Computed values

## TaBiO₄ (P1̄, no. 2)
r²SCAN shifted to the HSE06 gap results
RI at 589 nm (vibration direction 21° from b): 2.32
refractive index at 9° from [001] at a wavelength of 589 nm: 2.37
refractive index at 589 nm for light polarized at 16° to a: 2.40

## NpTh₃Sr₃N₈ (R3̄m, no. 166)
r²SCAN shifted to the HSE06 gap results
refractive index at 589 nm (E ⊥ c): 2.76
RI at 589 nm (along c): 2.44

## UK₂O₄ (Pbam, no. 55)
r²SCAN shifted to the HSE06 gap + spin-orbit coupling results
n (E ∥ a, λ = 589 nm): 1.75
refractive index nb at 589 nm: 1.85
RI at 589 nm (along c): 1.95

## FeF₃ (C2/m, no. 12)
r²SCAN+U+rVV10 shifted to the HSE06 gap results
refractive index at 589 nm normal to the ab plane: 1.52
n (E ∥ a, λ = 589 nm): 1.60
refractive index nb at 589 nm: 1.60
lab value: FeF3 (R-3c): refractive index 1.541 (at 589 nm, in the basal plane)

## AcSmRb₂Te₄ (P2/m, no. 10)
r²SCAN+rVV10 shifted to the HSE06 gap results
refractive index at 589 nm normal to the ab plane: 2.50
refractive index nb at 589 nm: 2.74
n (E ∥ a, λ = 589 nm): 2.74

## Rb2VI4Br2 (C2/m)
r²SCAN+U+rVV10 shifted to the HSE06 gap results
refractive index at 589 nm for light polarized at 36° to a: 1.29
refractive index at 45° from [001] at a wavelength of 589 nm: 1.92
refractive index nb at 589 nm: 2.06

## CsCmTe₄ (P4/nbm, no. 125)
r²SCAN+rVV10 shifted to the HSE06 gap results
refractive index at 589 nm (E ⊥ c): 4.25
RI at 589 nm (along c): 2.56

## HgCu₂Cs₂Cl₆ (C2/m, no. 12)
r²SCAN+rVV10 shifted to the HSE06 gap results
refractive index nb at 589 nm: 2.14
refractive index at 589 nm for light polarized at 11° to a: 2.18
refractive index at 42° from [001] at a wavelength of 589 nm: 2.24

## ZnTlLiF₄ (P2₁/m, no. 11)
r²SCAN shifted to the HSE06 gap results
refractive index at 589 nm for light polarized at 30° to a: 1.68
refractive index nb at 589 nm: 1.70
refractive index at 41° from [001] at a wavelength of 589 nm: 1.71

## YLaS₃ (P2₁/m, no. 11)
r²SCAN shifted to the HSE06 gap results
refractive index n for 589 nm light polarised almost normal to the a–b plane: 2.73
refractive index nb at 589 nm: 2.73
refractive index at 589 nm for light polarized at 4° to a: 2.75

## Bi2SF4 (P42/mnm)
r²SCAN shifted to the HSE06 gap results
refractive index at 589 nm (E ⊥ c): 3.07
RI at 589 nm (along c): 2.64

## InTbBa₂Se₅ (Cmc2₁, no. 36)
r²SCAN+rVV10 shifted to the HSE06 gap results
n (E ∥ a, λ = 589 nm): 2.77
refractive index nb at 589 nm: 2.67
RI at 589 nm (along c): 2.74

## Ti₂KBr₆ (C2/m, no. 12)
r²SCAN+U+rVV10 shifted to the HSE06 gap results
refractive index nb at 589 nm: 1.53
refractive index n for 589 nm light polarised almost normal to the a–b plane: 1.90
refractive index at 589 nm for light polarized at 7° to a: 1.95

## HfAgKCl₆ (P3̄1c, no. 163)
r²SCAN+rVV10 shifted to the HSE06 gap results
refractive index at 589 nm (E ⊥ c): 1.79
RI at 589 nm (along c): 1.76

## Ni3Fe4(PO4)6 (P-1)
r²SCAN+U shifted to the HSE06 gap results
refractive index at 589 nm for light polarized at 54° to a: 1.87
RI at 589 nm (vibration direction 27° from b): 1.90
refractive index at 27° from [001] at a wavelength of 589 nm: 1.93

## RhCoV₂Ge₂ (Pm, no. 6)
r²SCAN shifted to the HSE06 gap results
refractive index nb at 589 nm: 7.39
refractive index at 589 nm for light polarized at 12° to a: 7.49
refractive index at 22° from [001] at a wavelength of 589 nm: 7.86

## RhRb₄O₅ (I4, no. 79)
r²SCAN shifted to the HSE06 gap results
refractive index at 589 nm (E ⊥ c): 2.72
RI at 589 nm (along c): 2.03

## MgFe₄P₄O₁₆ (P1̄, no. 2)
r²SCAN+U shifted to the HSE06 gap results
RI at 589 nm (vibration direction 12° from b): 1.67
refractive index at 589 nm for light polarized at 32° to a: 1.71
refractive index at 27° from [001] at a wavelength of 589 nm: 1.73

## C₁₂H₂₄Br₂N₆S₃Zn (R3, no. 146)
r²SCAN+rVV10 shifted to the HSE06 gap results
refractive index at 589 nm (E ⊥ c): 1.82
RI at 589 nm (along c): 1.76

## Rb3NpS4 (P2/c)
r²SCAN+rVV10 shifted to the HSE06 gap results
RI at 589 nm (along c): 1.38
refractive index nb at 589 nm: 2.70
refractive index n at 589 nm for polarisation normal to (100): 2.63

## InYSe₃ (P3m1, no. 156)
r²SCAN+rVV10 shifted to the HSE06 gap results
refractive index at 589 nm (E ⊥ c): 2.82
RI at 589 nm (along c): 2.97

## In₂Sr₃F₁₂ (P4/mbm, no. 127)
r²SCAN shifted to the HSE06 gap results
refractive index at 589 nm (E ⊥ c): 1.53
RI at 589 nm (along c): 1.54

## LiCdF3 (P6322)
r²SCAN shifted to the HSE06 gap results
refractive index at 589 nm (E ⊥ c): 1.51
RI at 589 nm (along c): 1.50

## CeI₂O₆F₂ (Pna2₁, no. 33)
r²SCAN shifted to the HSE06 gap results
n (E ∥ a, λ = 589 nm): 2.09
refractive index nb at 589 nm: 2.26
RI at 589 nm (along c): 2.17

## VCs₂Cl₃F (Immm, no. 71)
r²SCAN+U+rVV10 shifted to the HSE06 gap results
n (E ∥ a, λ = 589 nm): 1.67
refractive index nb at 589 nm: 1.71
RI at 589 nm (along c): 1.72

## In₂Y₂SeS₃ (P3m1, no. 156)
r²SCAN+rVV10 shifted to the HSE06 gap results
refractive index at 589 nm (E ⊥ c): 3.09
RI at 589 nm (along c): 3.21

## Mn₆O₁₁F (P1, no. 1)
r²SCAN+U shifted to the HSE06 gap results
refractive index at 589 nm for light polarized at 35° to a: 3.29
RI at 589 nm (vibration direction 40° from b): 3.11
refractive index at 22° from [001] at a wavelength of 589 nm: 3.79

## PbBe2(BO3)2 (P-1)
r²SCAN shifted to the HSE06 gap results
refractive index at 44° from [001] at a wavelength of 589 nm: 1.82
RI at 589 nm (vibration direction 57° from b): 1.86
refractive index at 589 nm for light polarized at 40° to a: 1.87

## W₂AmNaO₈ (I4̄, no. 82)
r²SCAN shifted to the HSE06 gap results
refractive index at 589 nm (E ⊥ c): 1.99
RI at 589 nm (along c): 1.95

## Nb₇Mg₅La₃Ba₉O₃₆ (Pmm2, no. 25)
r²SCAN shifted to the HSE06 gap results
n (E ∥ a, λ = 589 nm): 2.18
refractive index nb at 589 nm: 2.14
RI at 589 nm (along c): 2.16

## GeO₂ (R32, no. 155)
r²SCAN shifted to the HSE06 gap results
refractive index at 589 nm (E ⊥ c): 1.53
RI at 589 nm (along c): 1.52
lab value: GeO2 (P3221): refractive index 1.695 (single crystal, at 589 nm, in the basal plane, polarizing microscope); GeO2 (α-quartz type, P3121): refractive index 1.735 (along c)

## C₆H₁₈N₂O₁₀Te₂V₂ (P2₁/c, no. 14)
r²SCAN+U+rVV10 shifted to the HSE06 gap results
refractive index nb at 589 nm: 1.88
refractive index at 589 nm for light polarized at 25° to a: 1.90
refractive index at 23° from [001] at a wavelength of 589 nm: 1.97